DFT results

- L10 CoPt [P4/mmm]: LDA cell volume per atom 12.6 Å3/atom [lab value: volume = 13.34 Å³/atom (diffraction)]
- LaLuCu2O2Te2 [P4mm]: HSE06 theoretical direct band gap 2.175 eV
- Ir4Ni [R-3m], biaxially strained by -3% in the (0001) plane: BEEF-vdW density of electronic states g(E) within roughly 0.2 eV on either side of the Fermi level 1.243 states/eV per atom, ΔE vs. the undeformed cell 59.01 meV/atom, direction-averaged in-plane stress σ_ip (positive for tension) -24.01 GPa
- Pb2SnBr6 [R-3m], at a pressure of 1 GPa: RS-DDH theoretical direct band gap 3.329 eV
- La5YO9 [P3m1]: AM05 theoretical direct band gap 3.867 eV
- Ga5N4P [Imm2]: PBEsol compression modulus 154 GPa
- KAuS [Pnma]: r²SCAN+SOC cell volume per atom 31.0 Å3/atom [lab value: KAuS (Cmcm): volume = 26.89 Å³/atom (diffraction)]
- Ga2AlSbTe3 [Cm]: PBEsol (remark: doubtful: the gap is so narrow that the bands may be crossed or inverted) theoretical direct band gap 0.170 eV